First-principles data

* argutite (GeO2), (100) face, 11.2 Å film: DFT-LDA calculated smallest direct gap 2.326 eV; vs expt.: bulk GeO2 (rutile, P42/mnm): band gap = 4.68 eV
* trigonal magnesium cadmium zinc sulfide (Mg2CdZn3S6) (space group P3m1), neutral S vacancy (site 6 of 6), 36-atom cell, from the pure elements: DFT (PBE) formation energy 3.49 eV
* cotunnite-type CaH2 (space group Pnma): r2SCAN meta-GGA volume 11.8 Å³/atom; vs expt.: volume = 11.98 Å³/atom (diffraction)
* eta2-AlCu, substitutional Zn on the Cu site (site 2 of 3), 20% Zn: optB88-vdW density of states within about 0.4 eV of the Fermi level 0.233 states/eV per atom
* trigonal CdZnSeTe(11-20) surface (space group P3m1), 6.5 Å film: HSE06@PBE calculated smallest direct gap 2.512 eV
* ZrVF6 (space group I4/mmm), neutral F interstitial, 32-atom cell: HSE06 hybrid DFT (remark: doubtful: the moment doesn't fit the electron count, so bands are partly filled on this k-mesh) calculated widest gap near the Fermi level 2.915 eV, calculated gap between filled and empty levels 0.000 eV, net spin moment of the cell 0.805 μB, largest spin moment on one atom 2.220 μB
* trigonal beryllium magnesium oxide (BeMgO2) (space group P3m1), (11-20) face, 9.1 Å film: DFT-LDA ionization energy 5.72 eV
* Cd5SeTe4 (space group R3m), Sb substituting for Te (site 4 of 4), 8.33% Sb: DFT (PBE) (remark: doubtful: the moment doesn't fit the electron count, so bands are partly filled on this k-mesh) calculated gap between filled and empty levels 0.000 eV
* monoclinic Ta3AsP2 (space group Cm): MACE-MPA-0 (machine-learned potential) shear modulus (Hill average) 125.9 GPa, Young's modulus (Hill average) 313.8 GPa, highest zone-centre vibration of the computed cell 351.9 cm⁻¹, Poisson's ratio (Hill average) 0.246, longitudinal speed of sound in a polycrystal 5.665 km/s, transverse speed of sound in a polycrystal 3.287 km/s
* tetragonal barium zirconium oxide (BaZrO3) (space group I4/mcm), substitutional Sc on the Zr site, 1 in 6: MACE-MPA-0 (machine-learned potential) substitution energy 1.53 eV
* rhombohedral Ga2TeSe (space group R3m), isolated sheet, 2 layers: PBE+D3(BJ) (remark: doubtful) ionization energy 5.46 eV
* cubic V4GaS8(001) surface, 4.8 Å film: DFT (PBEsol) ionization energy 5.24 eV
* gamma-TiCu(110) surface, 8.8 Å film: DFT (PBEsol) density of states within about 0.2 eV of the Fermi level 0.798 states/eV per atom
* tetragonal niobium nitride (NbN) (space group I41md), substitutional Ta on the Nb site, 1 in 18: r2SCAN meta-GGA lattice constant a 2.904 Å, lattice constant c 10.30 Å, mean distance from the doped site to its 6 nearest neighbours 2.219 Å, change in volume per atom -0.039 %
* rhombohedral indium aluminum phosphide (InAlP2) (space group R3m), (11-20) face, 8.0 Å film: r2SCAN meta-GGA electron affinity 3.99 eV
* orthorhombic cadmium mercury sulfide (CdHgS2) (space group Pmn21), (100) face, 4.2 Å film: HSE06@PBE ionization energy 6.57 eV
* beta-Sn3N4 (space group P63/m), (0001) surface, 5.2 Å film: DFT-LDA (remark: doubtful: it includes the strain energy of another functional's geometry) surface energy 1.90 J/m2
* cubic cesium potassium scandium hydride (Cs2KScH6) (space group Fm-3m): revTPSS (remark: doubtful: it includes the strain energy of another functional's geometry) formation energy -0.38 eV/atom
* orthorhombic intermetallic NiCuZn2 (space group Pmmm): DFT (PBEsol) (remark: without LO-TO splitting) highest zone-center phonon frequency 248 cm-1
* trigonal indium aluminum phosphide (InAl2P3) (space group P3m1), (11-20) face, 4.0 Å film: DFT (PBEsol) surface energy 0.69 J/m2
* In4SeS3 (space group R3m): PBE+D3(BJ) density 4.879 g/cm³, mean distance to the nearest neighbour 2.567 Å, lattice constant a 3.926 Å, lattice constant c 48.53 Å, mean distance from Se to its 3 nearest neighbours 2.633 Å, mean distance from S to its 3 nearest neighbours 2.544 Å
* cubic iron zinc oxide (Fe5ZnO8) (space group F-43m): DFT (PBEsol) lattice constant a 8.334 Å
* monoclinic hafnium titanium nitride (HfTiN2) (space group C2), substitutional Bi on the Hf site (site 3 of 3), 11.1% Bi: DFT (PBEsol) lattice constant a 5.401 Å, lattice constant b 9.336 Å, lattice constant c 5.409 Å, mean distance from the doped site to its 6 nearest neighbours 2.327 Å, change in volume per atom 2.478 %
* monoclinic SnZrGe2Si2N8 (space group Pm), substitutional Sb on the Ge site (site 1 of 2), 1 in 6: SevenNet-l3i5 (machine-learned potential) substitution energy 1.65 eV
* Fe2SeTe (space group P-6m2), (11-20) surface, 8.0 Å film: DFT (PBE) net magnetic moment 1.56 μB/atom
* 1T-SnSe2 (space group P-3m1), isolated sheet, 4 layers: DFT-LDA electron affinity 5.46 eV; vs expt.: SnSe2 (P-3m1): electron affinity = 5.18 eV (n-type)
* tetragonal zirconium titanium vanadium nitride (ZrTi3VN5) (space group I4mm), (110) face, 6.5 Å film: DFT (PBE) (remark: doubtful) spin polarisation near the Fermi level 1.74 %
* tetragonal intermetallic CuBi2 (space group I4/mcm): DFT (PBEsol) density of states within about 0.4 eV of the Fermi level 0.490 states/eV per atom
* Rb2Mg2Br3I3 (space group P-6m2): PET-OMat-S (machine-learned potential) highest zone-centre vibration of the computed cell 288.1 cm⁻¹
* monoclinic Sb8Se5S7 (space group Pm): PBE+D3(BJ) hole mass (harmonic mean over directions) 0.677 m_e, energy of mixing from Sb2Se3 and Sb2S3 in the Pnma structure 3.288 meV/atom
* trigonal SnSTe (space group P3m1), isolated sheet, 4 layers: DFT-LDA work function 5.70 eV
* trigonal cadmium tin telluride (CdSn2Te3) (space group P-3m1), (10-10) face, 15.5 Å film: DFT (PBE) electron affinity 4.21 eV